tetragonal NaH₄F₅ (#88) by GGA-PBE → bulk elastic modulus 17 GPa
CaCO2(SO4) (C2/c) by r²SCAN → average volume per atom 15.2 Å³ per atom
BiCuSe2 (Pnma) by HSE → calculated band gap 1.02 eV
RbTlTe2 (I-4) by HSE → calculated band gap 0.73 eV
tetragonal VYGe (#129) by r²SCAN → ρ_calc 6.05 g/cm3, energy above the convex hull of competing phases 67 meV per atom, cohesive energy (E_coh) 4.88 eV atom⁻¹, total density of states (TDOS) at EF 0.39 per eV per atom
orthorhombic SnRhNaO₄ (#74) by the RPA on the volume (on PBEsol's orbitals) → V0 (RPA) 12.67 Å³ per atom
tetragonal AuRbBrCl₂ (#139) by HSEsol → magnetic moment per atom 0.00 μB/atom
triclinic ordered AgTe₀.₆₂₅Se₀.₃₇₅ (#1) by GGA-PBE → ρ_calc 6.84 g/cm3, cohesive energy (E_coh) 2.55 eV atom⁻¹
monoclinic Ru₂WB (#12) by r²SCAN → bulk elastic modulus 333 GPa
tetragonal Fe₂PrP₂ (#139) by r²SCAN (remark: 4f moments left out) → magnetic moment per atom 0.00 μB/atom
Y2Te3 (Cmcm), no spin by r²SCAN+rVV10 → calculated band gap 0.27 eV
monoclinic TiHf₂ScN₅ (#8) by an optimally tuned hybrid with spin-orbit coupling → calculated band gap 1.74 eV
AgCuSiS3 (Cc) by r²SCANh → calculated minimum direct band gap 2.67 eV, ρ_calc 4.23 g/cm3, energy above the convex hull of competing phases 10 meV per atom
CaWO4 (I41/a) by HSE → calculated minimum direct band gap 5.70 eV
orthorhombic CrK₃S₄ (#42) by r²SCAN+rVV10 → highest magnetic moment on any atom 1.12 Bohr magnetons, net magnetization 0.05 T, magnitude of the spin polarization at the Fermi level 100 %, energy by which FM order is favored over the best competing order 9 meV per magnetic atom
RbInSb2 (P42/ncm) by r²SCAN+rVV10 → magnetic moment per atom 0.00 μB/atom
C14 Fe₂Zr by r²SCAN → average volume per atom 15.0 Å³ per atom; vs measured: Fe2Zr (Fd-3m): volume 14.83 Å³/atom (diffraction)
tetragonal GaCsSe₂ (#82) by GGA-PBE → formation energy from the elements -0.95 eV atom⁻¹
orthorhombic FeWB (#62), double counting: fixed, kelvin: 600 by PBEsol+DMFT at 600 K with a fixed double counting → proportion of states on the magnetic ions at the poorer edge of the DMFT band gap, defined as 0 if the gap is absent or set by a broad band 0.0 %
orthorhombic MnNiF₄ (#65) by GGA-PBE → average volume per atom 12.4 Å³ per atom
tetragonal Mn₂GeO₆ (#136) by r²SCAN → highest magnetic moment on any atom 2.43 Bohr magnetons, net magnetization 0.00 T, energy by which FM order is favored over the best competing order -36 meV per magnetic atom
monoclinic Cd₂HgO₃ (#5) by r²SCAN → ρ_calc 9.27 g/cm3, energy above the convex hull of competing phases 22 meV per atom, cohesive energy (E_coh) 2.82 eV atom⁻¹
Pd8In2Se (P4/mmm) by r²SCAN → ρ_calc 10.75 g/cm3, energy above the convex hull of competing phases -6 meV per atom, cohesive energy (E_coh) 4.10 eV atom⁻¹, total density of states (TDOS) at EF 0.29 per eV per atom
orthorhombic diyttrium triselenide (#71) by r²SCAN+rVV10 → calculated minimum direct band gap 2.20 eV
cubic SnNi₃N (#221) by r²SCAN → ρ_calc 8.87 g/cm3, energy above the convex hull of competing phases 103 meV per atom, cohesive energy (E_coh) 4.41 eV atom⁻¹, total density of states (TDOS) at EF 0.73 per eV per atom
hexagonal strontium zinc oxysulfide (#186) by r²SCAN+rVV10 → ρ_calc 4.41 g/cm3, energy above the convex hull of competing phases 0 meV per atom, cohesive energy (E_coh) 4.47 eV atom⁻¹
monoclinic CuBiO₂ (#11) by GGA-PBE → average volume per atom 17.1 Å³ per atom
trigonal TiAgNaF₆ (#163) by r²SCAN → magnetic moment per atom 0.00 μB/atom
rhombohedral lithium orthotellurate (#148) by r²SCAN → magnetic moment per atom 0.00 μB/atom
orthorhombic CuSmBaS₃ (#63) by GGA-PBE → formation energy from the elements -1.72 eV atom⁻¹
Cs3NiO4 (Imm2) by r²SCAN+rVV10 → average volume per atom 22.8 Å³ per atom
hexagonal WTi₂B₂C₂ (#187) by r²SCAN+rVV10 → magnetic moment per atom 0.00 μB/atom